With optB88-vdW, we obtain for tetragonal Mg3Sc4Ru (space group P4/mmm, No. 123) a density of states N(E) averaged over approximately EF ± 0.2 eV of 0.840 states/eV per atom.
With hybrid DFT (HSE06), we obtain for orthorhombic CsRbLi4Bi2 (space group Pmm2, No. 25) an electron effective mass m* of 0.16 m_0.
With HSE06+BSE, we obtain for trigonal BaTiV2O8 (space group P-3m1, No. 164) a binding energy Eb of the lowest-energy direct exciton of 0.771 eV and a RI at 589 nm (incl. excitons) of 2.247.
With hybrid DFT (HSE06), we obtain for tetragonal Cr4C5 (space group I4/m, No. 87) a lowest optical phonon frequency at Γ (imaginary shown as negative) of -186.3 cm-1.
With DFT (PBEsol), we obtain for InAuNiSn (space group P3m1) an elastic-constant Debye temperature TD of 230.2 K.
With PBEsol+U, we obtain for cubic Zr3MnO (space group Pm-3m, No. 221) (remark: doubtful) a cell volume per atom of 17.4 Å3/atom.
Calculations on tetragonal YRuPO (space group P4/nmm, No. 129) with PBEsol+DMFT yield a largest screened d-shell local moment in the paramagnetic phase of 0.062 μB, a maximum instantaneous local moment of a d shell of 1.441 μB and a quasiparticle mass renormalization of 1.085.
Calculations on rhombohedral Cd2Fe3Si (space group R-3m, No. 166) (+2.4% (0001) biaxial strain, out-of-plane dimension fixed) with DFT (r2SCAN) yield a density of states N(E) averaged over approximately EF ± 0.2 eV of 0.492 states/eV per atom, a spin polarization near EF of -39.79 %, a largest local magnetic moment (spin contribution) of 2.729 μB and a ⟨σ∥⟩ (tension positive) of 5.744 GPa.
With optB88-vdW, we obtain for monoclinic CaHg2 (space group C2/m, No. 12) a density of states N(E) averaged over approximately EF ± 0.4 eV of 0.475 states/eV per atom.
With LAK, we obtain for rocksalt hafnium mononitride (space group Fm-3m, No. 225) (uniaxial strain ∥ [111]: -1.2%) a cell volume per atom of 11.7 Å3/atom. As measured, unstrained HfN (Fm-3m) has a volume of 11.53 Å³/atom (diffraction).
Calculations on rhombohedral CdHg3ZnS5 (space group R3m, No. 160) (P = 2 GPa) with hybrid DFT (HSE06) yield a cell volume per atom of 23.9 Å3/atom.
Calculations on trigonal Sr2CaO3 (space group P-3m1, No. 164) (+0.5% (0001) biaxial strain) with rigid-ion Morse (force field) yield a lowest optical phonon frequency at Γ (imaginary shown as negative) of 109.8 cm-1.
Calculations on 1T-tantalum(IV) selenide (space group P-3m1, No. 164) (uniaxial strain ∥ [1-100]: -1%) with rVV10 yield a density of states N(E) averaged over approximately EF ± 0.2 eV of 0.544 states/eV per atom, a Fermi velocity averaged over the Fermi surface of 5.017 10⁵ m/s, an E_strained − E_unstrained of 0.828 meV atom⁻¹ and a uniaxial stress (+ tensile, − compressive) of -1.199 GPa.
Calculations on monoclinic CuRuCo4Ni4 (space group P2/m, No. 10) with DFT (PBEsol) yield a bulk elastic modulus of 236 GPa.
Calculations on Co2Ni3Ag (space group P4/mmm) with DFT (LDA) yield a density of states N(E) averaged over approximately EF ± 0.2 eV of 1.068 states/eV per atom, a spin polarization near EF of -72.58 % and a largest local magnetic moment (spin contribution) of 1.795 μB.
Calculations on hexagonal Sc3Si5 (space group P-62m, No. 189) with MACE-MPA-0 (machine-learned potential) yield a lowest optical phonon frequency at Γ (imaginary shown as negative) of 126.0 cm-1.